* SrCoF6 (No. 166): r2SCAN+U V/N 12.2 A^3/atom
* Ba2RuO3(BO3) (No. 166): r2SCAN meta-GGA V/N 13.5 A^3/atom
* Hg2NiWO6 (No. 1): r2SCAN meta-GGA V/N 14.9 A^3/atom
* MgNiO2 (I41/amd): r2SCAN+U V/N 9.2 A^3/atom
* Li3B2Cl9 (No. 2): r2SCAN+rVV10 V/N 21.5 A^3/atom
* ordered Hg0.25Cd0.25Zn0.5Te (No. 82): r2SCAN+rVV10 V/N 31.2 A^3/atom
* ordered In0.5Al0.5SiO3 (No. 9): r2SCAN meta-GGA V/N 17.7 A^3/atom
* KRhS2 (No. 166): r2SCAN meta-GGA V/N 20.0 A^3/atom
* CuNiO2 (C2/m): r2SCAN meta-GGA V/N 9.7 A^3/atom
* YCuSn (P63mc): r2SCAN meta-GGA V/N 21.5 A^3/atom
* KHAs2O6 (No. 5): HSE06 hybrid DFT V/N 16.4 A^3/atom; vs measured: KHAs2O6 (P21/c): volume = 13.29 Å³/atom (293 K, diffraction)
* NaAuIn2 (Cmcm): r2SCAN meta-GGA V/N 23.1 A^3/atom
* LaFeMoO6 (No. 11): r2SCAN+U V/N 13.1 A^3/atom
* AsBr3Cl14 (R3): r2SCAN+D4 V/N 28.5 A^3/atom
* Na2FeCrS4 (No. 13): r2SCAN meta-GGA V/N 18.1 A^3/atom
* AgAuTe (Cmcm): r2SCAN+rVV10 V/N 24.6 A^3/atom
* rhombohedral GaMo4S8: GGA-PBE V/N 18.2 A^3/atom; vs measured: GaMo4S8 (F-43m): volume = 17.77 Å³/atom (diffraction)
* Au3Zn (No. 139): r2SCAN meta-GGA V/N 16.6 A^3/atom; vs measured: Au3Zn (Cmce): volume = 16.26 Å³/atom (diffraction)
* FeCo2Pd (No. 225): r2SCAN meta-GGA V/N 12.5 A^3/atom
* lithium iodate (No. 148): r2SCAN+rVV10 V/N 13.7 A^3/atom; vs measured: LiIO3 (P42/n): volume = 14.76 Å³/atom (diffraction)
* K2AgCuF6 (R3): r2SCAN meta-GGA V/N 15.8 A^3/atom
* bromine monochloride (No. 63): rev-vdW-DF2 V/N 28.6 A^3/atom
* C6H4O2S2 (No. 2): r2SCAN+D4 V/N 12.4 A^3/atom
* KGaGeS4 (C2): r2SCAN+rVV10 V/N 28.4 A^3/atom
* SrCrO2 (No. 123): r2SCAN+rVV10 V/N 13.4 A^3/atom
* NaMnFeO4 (No. 7): r2SCAN+U V/N 12.0 A^3/atom
* Li3Rh2In3 (No. 122): r2SCAN meta-GGA V/N 16.3 A^3/atom
* Rb3AuHg2Pb2 (C2/m): r2SCAN+rVV10 V/N 35.5 A^3/atom
* Ca(OH)Cl (P63mc): r2SCAN+rVV10 V/N 16.0 A^3/atom
* BaPbBr4 (Pmn21): r2SCAN+rVV10 V/N 32.2 A^3/atom
* SbAsS3 (P21/c): r2SCAN+rVV10 V/N 24.9 A^3/atom
* NbBe3 (R-3m): GGA-PBE V/N 10.5 A^3/atom